{"formula": "caesium peroxide (CsO)", "sg": "Immm, orthorhombic", "case": "uniaxial [001] strain of +3%", "xc": "HSE06@PBE", "calculated Eg (direct) [eV]": 3.483}
{"formula": "ZrCoBi", "sg": "F-43m, cubic", "case": "(110)-plane biaxial strain: +4.5%, cell clamped out of plane", "xc": "r2SCAN meta-GGA", "calculated Eg (direct) [eV]": 1.400}
{"formula": "SnSiO4", "sg": "P2, monoclinic", "xc": "HSE06@PBE", "calculated Eg (direct) [eV]": 4.264}
{"formula": "quartz (silicon(IV) oxide)", "sg": "P3_221, trigonal", "xc": "HSE06@PBE", "calculated Eg (direct) [eV]": 7.835, "experiment": "SiO2 (P42/mnm): optical gap 8.75 eV (single crystal, 290 K, optical absorption threshold)"}
{"formula": "Ca2Zn3O5", "sg": "Immm, orthorhombic", "case": "pressurized to 8 GPa", "xc": "DFT (PBEsol)", "calculated Eg (direct) [eV]": 1.132}
{"formula": "PbSrSn2O6", "sg": "P-6m2, hexagonal", "case": "pressurized to 1.5 GPa", "xc": "r2SCAN meta-GGA", "calculated Eg (direct) [eV]": 3.176}
{"formula": "AlB3N4", "sg": "Pmm2, orthorhombic", "xc": "HSE06 hybrid DFT", "calculated Eg (direct) [eV]": 4.271}
{"formula": "zinc-blende ZnS", "sg": "F-43m", "xc": "GW (G0W0 from PBE)", "calculated Eg (direct) [eV]": 3.332, "experiment": "band gap 3.54 eV (zincblende, 300 K, direct)"}
{"formula": "B12GeC2", "sg": "Cm, monoclinic", "case": "uniaxial [001] strain of +2.4%, laterally clamped", "xc": "GLLB-SC", "calculated Eg (direct) [eV]": 3.227}
{"formula": "GaAlN2O8", "sg": "C2, monoclinic", "case": "(001)-plane biaxial strain: +1.6%, cell clamped out of plane", "xc": "PBE+D3(BJ)", "calculated Eg (direct) [eV]": 4.171}
{"formula": "ZrPCl", "sg": "P3m1", "case": "+0.8% biaxial strain in the (0001) plane", "xc": "GW (G0W0 from PBE)", "calculated Eg (direct) [eV]": 2.612}
{"formula": "HfZrO4", "sg": "P-4m2", "case": "+2% biaxial strain in the (001) plane, other dimensions held", "xc": "HSE06@PBE", "calculated Eg (direct) [eV]": 6.064}
{"formula": "Ga5AlAs6", "sg": "P3m1, trigonal", "xc": "HSE06@PBE", "calculated Eg (direct) [eV]": 0.964}
{"formula": "CuNbO3", "sg": "R-3c", "xc": "B3LYP", "calculated Eg (direct) [eV]": 1.784, "experiment": "CuNbO3 (C2/m): smallest direct gap 2.09 eV (powder, diffuse reflectance)"}
{"formula": "In3GaSe3S", "sg": "P3m1, trigonal", "case": "ε_biax = +1.5% in the (0001) plane", "xc": "r²SCAN+D3(BJ)", "calculated Eg (direct) [eV]": 0.582}
{"formula": "CdHgSeTe", "sg": "Pmm2, orthorhombic", "case": "[001]–[010] shear strain: +1.8%", "xc": "HSE06 hybrid DFT", "remark": "doubtful: the step to a band edge, which was taken from another method's bands, may not hold here", "calculated Eg (direct) [eV]": 0.216}
{"formula": "MgZnSn2O6", "sg": "R3, rhombohedral", "xc": "DFT (PBE)", "calculated Eg (direct) [eV]": 1.729}
{"formula": "bismuth oxyselenide (Bi2O2Se)", "sg": "I4/mmm, tetragonal", "case": "ε_biax = +3.6% in the (110) plane", "xc": "vdW-DF-cx", "calculated Eg (direct) [eV]": 1.094}
{"formula": "Ga4SeS3", "sg": "P3m1, trigonal", "case": "ε_biax = +1.6% in the (0001) plane", "xc": "PBE+D3", "calculated Eg (direct) [eV]": 0.963}
{"formula": "ScCu2InO4", "sg": "P-3m1, trigonal", "xc": "HSE06 hybrid DFT", "calculated Eg (direct) [eV]": 3.080}
{"formula": "LiScBr4", "sg": "Cmmm, orthorhombic", "xc": "LDA (VWN)", "calculated Eg (direct) [eV]": 1.927}
{"formula": "boron monoarsenide (BAs)", "sg": "P-6m2, hexagonal", "xc": "HSE06@PBE", "calculated Eg (direct) [eV]": 1.092, "experiment": "BAs (F-43m): smallest direct gap 4.12 eV (298 K, ellipsometry)"}
{"formula": "chalcopyrite CGSe", "case": "ε_biax = -1.2% in the (001) plane", "xc": "r2SCAN meta-GGA", "calculated Eg (direct) [eV]": 0.618, "experiment": "unstrained CuGaSe2 (chalcopyrite, I-42d): band gap 1.68 eV"}
{"formula": "cinnabar-phase cadmium(II) telluride", "xc": "SCAN", "calculated Eg (direct) [eV]": 0.340, "experiment": "CdTe (F-43m): band gap 1.56 eV (bulk)"}